First-principles data

Ag3CuS2 (space group I41/a, #88), biaxial ε∥ = +1.6%, (001) plane | r2SCAN+D4 | electron effective mass m*: 0.44 m_0
ordered Mg0.5Cd0.5Se (space group P3m1, #156) | PET-MAD-S 1.6 (machine-learned potential) | volume: 27.6 A^3/atom
Lu2SbBi (space group R-3m, #166) | r²SCAN | elastic stiffness constant C33: 105.3 GPa | elastic stiffness constant C44: 54.76 GPa | Voigt-Reuss-Hill Poisson ratio ν_VRH: 0.229 | vL (polycrystal): 3.506 km s⁻¹ | polycrystalline shear wave velocity: 2.079 km s⁻¹ | θD from the mean sound velocity: 223.4 K
CuNi (space group Pmma) | TM (remark: doubtful) | mean magnitude of the group velocity on the Fermi surface: 2.156 10⁵ m/s
TaFeB (space group Cmcm, #63), P = 8 GPa | r²SCAN | theoretical bandgap: 0.00 eV
Ti2Ni (space group I4/mcm) | HSE12 | average DOS within approximately ±0.2 eV of the Fermi level: 0.457 states/eV per atom | elastic stiffness constant C11: 159.4 GPa | elastic stiffness constant C12: 238.3 GPa | elastic stiffness constant C13: 87.43 GPa | elastic stiffness constant C33: 214.5 GPa | elastic stiffness constant C44: 24.00 GPa
Hg3ZnSTe3 (space group R3m, #160) | PBEsol | volume: 30.3 A^3/atom
MgSiO3 post-perovskite (space group Cmcm) | SCAN | volume: 8.1 A^3/atom; vs measured: MgSiO3 (Pbca): volume = 10.42 Å³/atom (diffraction)